Within DFT-r2SCAN, hexagonal CsTaS$_3$ in #186 (biaxially strained by -1% in the (0001) plane) is found to have a volume per atom of 28 Å³/atom.
orthorhombic Mn$_3$O$_2$F$_4$ in #31 was studied in DFT-PBE, where its volume per atom equals 12 Å³/atom.
hexagonal WMo$_7$N$_8$ in #187 (-1% strain applied along the [1-100] axis) was studied in DFT-PBEsol, where its volume per atom equals 10 Å³/atom.
monoclinic lanthanum scandate in #12 (pressurized to 6 GPa) was studied in CHGNet 0.3.0 (machine-learned potential), where its volume per atom equals 14 Å³/atom. Experiment gives LaScO3 (Pnma) at ambient pressure a volume of 13.31 Å³/atom (diffraction).
luzonite-type InGa$_3$As$_4$ was studied in DFT-PBE, where its volume per atom equals 25 Å³/atom.
tetragonal Fe$_5$Co$_4$Pt in #123 was studied in EAM (force field) (remark: doubtful: it relaxed to a cell whose proportions differ from the given one's by over 8%), where its volume per atom equals 11 Å³/atom.
orthorhombic NaZnHF$_2$ in #47 (pressurized to 5 GPa) was studied in DFT (LDA), where its volume per atom equals 10 Å³/atom.
rhombohedral KLiTa$_2$O$_6$ in #160 was studied in DFT-r2SCAN, where its volume per atom equals 15 Å³/atom.
Within DFT (LDA), theta-alumina (-1.6% strain applied along the [010] axis) is found to have a volume per atom of 9 Å³/atom. Experimentally, unstrained Al2O3 (C2/m) has a volume of 9.37 Å³/atom (diffraction).
orthorhombic Cd$_2$ZnTe$_3$ in #44 (biaxially strained by -2% in the (010) plane) was studied in PET-MAD-S 1.6 (machine-learned potential), where its volume per atom equals 32 Å³/atom.
TaMo2N3 in P-6m2 was studied in PBE+SOC, where its volume per atom equals 10 Å³/atom.
CsInV2O7 in P2/c was studied in PBE+U, where its volume per atom equals 15 Å³/atom.
hexagonal AuAlSe$_2$ in #194 was studied in DFT (LDA), where its volume per atom equals 22 Å³/atom.
Within PET-MAD-S 1.6 (machine-learned potential), monoclinic Cd$_2$SSe in #6 is found to have a volume per atom of 27 Å³/atom.
orthorhombic Ba$_2$TiSnO$_6$ in #25 (biaxially strained by +0.5% in the (010) plane) was studied in DFT-PBEsol, where its volume per atom equals 14 Å³/atom.
Within PET-OMat-S (machine-learned potential), trigonal GeSi$_5$C$_5$Sn in #143 is found to have a volume per atom of 13 Å³/atom.